First-principles data

β-titanium was studied in DFT (PBEsol), where its volume per atom equals 17 Å³/atom. In experiments on it, the volume is 17.68 Å³/atom (298 K, diffraction). scandium aluminate (R32, #155) was studied in GW (G₀W₀@PBE), where its calculated band gap Eg equals 7.1 eV. Within DFT (r2SCAN), tetragonal zirconium oxysulfide (P4/nmm, #129) (-3% uniaxial strain along [110]) is found to have a lowest optical phonon frequency at Γ (imaginary shown as negative) of 165.4 1/cm. Within DFT (PBE), intermetallic MnZn4 (Im-3m, #229) (remark: not the ground state) is found to have a magnetic moment per atom of 0.0 μB/atom. Within SevenNet-l3i5+D3(BJ) (machine-learned potential), a freestanding sheet of ZrSSe (remark: without LO-TO splitting) is found to have a highest optical phonon frequency at Γ of 343 1/cm. Within DFT (PBE), Al4PBi2Sb (P3m1, #156) is found to have a density ρ of 4.850 g cm⁻³, a nearest-neighbor distance averaged over all atoms of 2.610 Å, a unit-cell parameter a of 4.330 Å, a c-axis length of 14.31 Å and a ⟨d⟩ from the Bi site to its 4 NNs of 2.726 Å. intermetallic Mn2Ni3Au3 (P-4m2, #115) was studied in DFT (PBEsol) (remark: doubtful), where its density of states within about 0.2 eV of the Fermi energy equals 0.320 states/eV per atom and its spin polarisation near the Fermi level equals 30.74 %. Within DFT (r2SCAN), boron subphosphide (R-3m, #166) is found to have a calculated band gap Eg of 2.7 eV. In experiments on it, the band gap is 3.3 eV (boron carbide type, 300 K, indirect, E perpendicular to c, optical absorption). Within PET-MAD-S 1.6 (machine-learned potential), HfZrH4 (hafnium zirconium hydride) (Imma, #74) (remark: doubtful: it relaxed to a cell whose proportions differ from the given one's by over 8%) is found to have an E_form of -0.6 eV per atom. intermetallic Mg16Fe12Hg (Cm, #8) was studied in DFT (PBE), where its highest spin moment of any atom equals 2.290 Bohr magnetons. PbZn5S3Se3 (P3m1) was studied in r²SCAN+D3(BJ), where its hole effective mass mh* harmonically averaged over directions equals 0.509 mₑ. La7Os2Ni2B9 (lanthanum osmium nickel boride) (C2/m, #12) was studied in DFT (PBE), where its magnetic moment per atom equals 0.0 μB/atom. Zr4C3N (Pm-3m, #221) was studied in DFT (PBE), where its νH equals 0.200, its vL (polycrystal) equals 8.294 km/s, its shear sound speed (polycrystalline) equals 5.081 km/s and its Debye temperature derived from elastic moduli equals 713.3 K. Within DFT (PBE), anti-NiAs-type niobium nitride (+2.4% uniaxial strain along [0001]) is found to have a lowest optical phonon frequency at Γ (imaginary shown as negative) of 164.7 1/cm. cobalt(II) oxide (P42/mmc, #131) was studied in DFT (r2SCAN), where its calculated band gap Eg equals 0.0 eV. TiGeSiO6 (P2) (-3% uniaxial strain along [010], other dimensions held) was studied in DFT (r2SCAN), where its σ (uniaxial, tension positive) equals -4.377 GPa.